With PBEsol, we obtain for Al3BN4 (P3m1, No. 156) a ΔE_f of -1.17 eV/atom.
With PBE, we obtain for intermetallic TiTaMoAl9 (Fmm2, No. 42) a ΔE_f of -0.35 eV/atom.
With r2SCAN, we obtain for intermetallic ZrNbRe2 (C2/m, No. 12) a ΔE_f of -0.14 eV/atom.
With rev-vdW-DF2, we obtain for ZnSnO2 (zinc tin oxide) (P4/nmm, No. 129) a ΔE_f of -1.30 eV/atom.
With rev-vdW-DF2, we obtain for TaNbRe2 (P2/m) (remark: doubtful: it includes the strain energy of another functional's geometry) a ΔE_f of -0.17 eV/atom.
With PBE, we obtain for ZrWC2 (zirconium tungsten carbide) (R-3m, No. 166) a ΔE_f of -0.47 eV/atom.
Calculations on BaSrHfSnO6 (P4/nmm) with MACE-MPA-0 (machine-learned potential) yield a ΔE_f of -2.93 eV/atom.
With AM05, we obtain for Ge3Si (P3m1, No. 156) a ΔE_f of 0.02 eV/atom.
With PBE, we obtain for Cd4SeTe3 (R-3m) a ΔE_f of -0.32 eV/atom.
Calculations on cubic SrHfO3 (Pm-3m) with WC yield a ΔE_f of -3.55 eV/atom. Measurements on SrHfO3 (Pnma) find a formation enthalpy of -1784 kJ/mol (298 K, Kubaschewski's thermochemical tables).
With PBE, we obtain for WP (P63mc) a ΔE_f of 0.11 eV/atom.
Calculations on TaNb3N4 (tantalum niobium nitride) (Imm2, No. 44) with r2SCAN yield a ΔE_f of -1.38 eV/atom.